the magnesium zinc chloride Mg3ZnCl8 [#5] was studied in r2SCAN (remark: doubtful: it relaxed to a cell whose proportions differ from the given one's by over 8%), where its V/N equals 28 A^3/atom.

Ca2SSe [#166] (uniaxial [0001] strain of +0.75%) was studied in LDA, where its V/N equals 23 A^3/atom.

the gallium aluminum phosphide GaAl2P3 [#119] (biaxial ε_∥ = +1%, (001) plane) was studied in PBEsol+D3(BJ), where its V/N equals 20 A^3/atom.

Within mBEEF, LaScCu2O4 [P-3m1] is found to have a V/N of 16 A^3/atom.

AlGa2P2Sb [#119] (3 GPa) was studied in r2SCAN, where its V/N equals 22 A^3/atom.

Within PBEsol, scandium dioxide [#71] is found to have a V/N of 11 A^3/atom.

GaAlIn2NAs3 [#8] was studied in HSE06, where its V/N equals 22 A^3/atom.

ZnMgNa2B2N4 [#21] was studied in WC, where its V/N equals 15 A^3/atom.

Within GFN1-xTB (tight binding), Ga7As6Sb [#160] is found to have a V/N of 25 A^3/atom.

Al6P3SbAs2 [#8] was studied in PBEsol, where its V/N equals 23 A^3/atom.

Within r2SCAN, Sb4AlNAs4 [#82] (uniaxial [110] strain of -0.5%) is found to have a V/N of 25 A^3/atom.

zirconium germanate [#65] (biaxial ε_∥ = -0.75%, (010) plane) was studied in mBEEF, where its V/N equals 11 A^3/atom. Measurements on unstrained ZrGeO4 (I41/a) find a volume of 10.41 Å³/atom (diffraction).

the barium yttrium oxide Ba3Y4O9 [#146] was studied in PBEsol, where its V/N equals 17 A^3/atom.

Within SevenNet-l3i5 (machine-learned potential), hcp scandium [#194] is found to have a V/N of 25 A^3/atom. In experiments on Sc (P63/mmc), the volume is 24.97 Å³/atom (diffraction).

Within HSE06, SnTa4C2P [#187] is found to have a V/N of 14 A^3/atom.

Within BEEF-vdW, A15 AuNb3 is found to have a V/N of 18 A^3/atom. Measurements on AuNb3 (Pm-3n) find a volume of 17.66 Å³/atom (diffraction).

the scandium aluminum germanide ScAlGe [#11] was studied in LDA, where its V/N equals 17 A^3/atom.

anatase HfO2 [I41/amd] (at 3 GPa) was studied in r2SCAN0, where its V/N equals 13 A^3/atom. In the lab, HfO2 (P21/c) at ambient pressure shows a volume of 11.53 Å³/atom (diffraction).

Within PBEsol, InAl3Ga3P4Sb3 [Cm] (-1.5% biaxial strain in the (001) plane) is found to have a V/N of 24 A^3/atom.

Within PET-OMat-S (machine-learned potential), the La-Ga compound La5Ga [#65] is found to have a V/N of 32 A^3/atom.

the Ba-La-Au-Sn compound BaLaAu2Sn2 [#164] (uniaxial [0001] strain of +1.5%) was studied in PBEsol, where its V/N equals 28 A^3/atom.

Within LDA, In5Br3I2 [#12] is found to have a V/N of 34 A^3/atom.

Within r2SCAN+SOC, Zr5TiSn2 [I4/mmm] is found to have a V/N of 22 A^3/atom.

Within vdW-DF3-opt1, NiAuTe [F-43m] is found to have a V/N of 19 A^3/atom.